When orthorhombic MoW2O9 (space group Cmmm, #65) (uniaxial strain ∥ [001]: +3%, transverse dimensions constant) is calculated with PBE0, the calculated E_gap is 1.87 eV.
When rock-salt CaO (space group Fm-3m) is calculated with GGA-PBE, the calculated E_gap is 3.64 eV. Experiment gives it a band gap of 7.0 eV (NaCl type, approximate value).
When orthorhombic ordered In0.5Al0.5P0.5Sb0.5 (space group Pmm2, #25) is calculated with GLLB-SC, the calculated E_gap is 0.75 eV.
When Li13Al5 (space group P-3m1) is calculated with r²SCAN, the calculated E_gap is 0.00 eV.
When Al4As3Sb (space group Cm) (+4.5% biaxial strain in the (010) plane, other dimensions held) is calculated with MS2, the calculated E_gap is 1.05 eV.
When cubic KTaO3 (potassium tantalate) (space group Pm-3m, #221) (+0.8% isotropic strain within the (111) plane) is calculated with PBE0, the calculated E_gap is 4.19 eV. Experiment gives unstrained KTaO3 (perovskite, Pm-3m) a band gap of 3.6 eV.
We ran GW (G0W0@PBE) on LaYAl2O6 (space group Imm2) and found that its calculated E_gap is 5.99 eV.
We ran r2SCAN+rVV10 on tetragonal BaPbSn2O6 (space group P4/mmm, #123) (+1.6% [110] uniaxial strain) and found that its calculated E_gap is 1.88 eV.
When tetragonal IrCu (space group P4/mmm, #123) is calculated with SCAN, the calculated E_gap is 0.00 eV.
When Li2CuSb (space group F-43m) (+1% biaxial strain in the (001) plane) is calculated with HSE, the calculated E_gap is 0.93 eV.
We ran r²SCAN on trigonal SnSi2Ge3 (space group P3m1, #156) (uniaxial strain ∥ [0001]: +1%, transverse dimensions constant) and found that its calculated E_gap is 0.16 eV.
We ran revPBE on Al2GaN3 (space group P3m1) and found that its calculated E_gap is 3.17 eV. Measurements on Al2GaN3 (alloy, P63mc) find a band gap of 4.87 eV (film, optical transmittance and reflectance).
When Al2PAs (space group P-4m2) is calculated with GGA-PBE, the calculated E_gap is 1.38 eV.
We ran rSCAN on orthorhombic Cd2HgCl6 (space group Immm, #71) and found that its calculated E_gap is 2.31 eV.
We ran r²SCAN on orthorhombic Ca2MgPdHg (space group Imm2, #44) and found that its calculated E_gap is 0.00 eV.
We ran PW91 on AlAs (aluminum arsenide) and found that its calculated E_gap is 1.61 eV. In the lab, AlAs (F-43m) shows a band gap of 2.1 eV (zinc blende, photoresponse of surface barrier contact).
We ran HSE06@PBE on orthorhombic GeSn2ZnO4 (space group Imm2, #44) (under an applied pressure of 3 GPa) and found that its calculated E_gap is 1.57 eV.
We ran HSE06@PBE on hexagonal ordered AlTe0.5Se0.5 (space group P63mc, #186) and found that its calculated E_gap is 1.55 eV.
When tetragonal ordered Hf0.5Zr0.5O2 (space group P-4m2, #115) (+1.5% isotropic strain within the (001) plane) is calculated with HSE06@PBE, the calculated E_gap is 6.00 eV.
When cubic potassium hexabromoselenate is calculated with HSE06@PBE, the calculated E_gap is 2.52 eV.
When orthorhombic Ga3AsSb2 (space group Imm2, #44) (-0.8% [100] uniaxial strain) is calculated with GGA-PBE, the calculated E_gap is 0.00 eV.
When a freestanding sheet of CdSn3O4 is calculated with LAK, the calculated E_gap is 1.41 eV.
We ran HSE on ScIn2YN4 (space group P3m1) (-1.5% biaxial strain in the (11-20) plane) and found that its calculated E_gap is 1.77 eV.
We ran rev-vdW-DF2 on NbOCl3 (space group P42/mnm) (at 1.5 GPa) and found that its calculated E_gap is 2.31 eV.